Simulation summary

| Crystal | Symmetry | System | experiment | Theory | Remark | Result |
|---|---|---|---|---|---|---|
| Ba2TiSnO6 | #225 | - | - | DFT (LDA) | doubtful: it includes the strain energy of another functional's geometry | E_f -3.0 eV atom⁻¹ |
| Cs2BaThS4 | #10 | As(S) (next to 1 Th), 25% As | - | DFT (r2SCAN) | - | a-axis lattice constant 8.008 angstrom; lattice parameter b 4.288 angstrom; lattice parameter c 8.648 angstrom; average distance from the dopant atom to the nearest neighboring atom 3.017 angstrom; relative variation of the volume per atom 3.778 % |
| In7N6As | #1 | S(N) (site 3 of 6), 1 in 12 | - | DFT (r2SCAN) | - | electronic density of states near the Fermi level (within about 0.4 eV) 0.075 states/eV per atom |
| TlNbOF4 | #5 | - | - | DFT (PBEsol) | - | E_f -2.7 eV atom⁻¹ |
| BaTiV2O8 | P-3m1 | Br substituting for O (1-fold site), 1 in 24 | - | DFT (PBEsol) | doubtful: the cell isn't fully relaxed | energy of substitution 1.9 eV |
| CrRu2Sn | Fm-3m | - | a = 6.195 Å (powder XRD) | DFT (PBEsol) | not the ground state | a-axis lattice constant 6.153 angstrom; density ρ 10.63 g/cm3; mean distance to the closest neighbouring atom 2.664 angstrom; average bond length from Sn to its 8 closest atoms 2.664 angstrom |
| Ru3Ni | #187 | Cu(Ni), 1 in 9 | - | hybrid DFT (HSE06) | - | electronic density of states near the Fermi level (within about 0.4 eV) 0.651 states/eV per atom |
| thortveitite-type Mn2As2O7 | - | - | - | hybrid DFT (HSE06) | not the ground state; doubtful: the result may have an error that comes from the set-up or the analysis | maximum local spin moment 4.444 μ_B |